Calculated properties

1. GaAl3N4 [Cm]: ωB97X theoretical smallest direct gap 10.10 eV [measured: Al0.75Ga0.25N (alloy, wurtzite, P63mc): band gap 5.25 eV (film, 300 K, deep-UV photoluminescence)]
2. Bi$_{3}$SbSe$_{2}$Te$_{4}$ [#6]: HSE06+D3(BJ) volume 30.1 Å³ per atom
3. ordered MgSe$_{0.6}$Te$_{0.4}$ [#160]: MACE-MPA-0 (machine-learned potential) bulk modulus 44 GPa
4. Al$_{5}$NP$_{3}$Sb [#8]: LAK density of states within about 0.4 eV of the Fermi level 0.052 states/eV per atom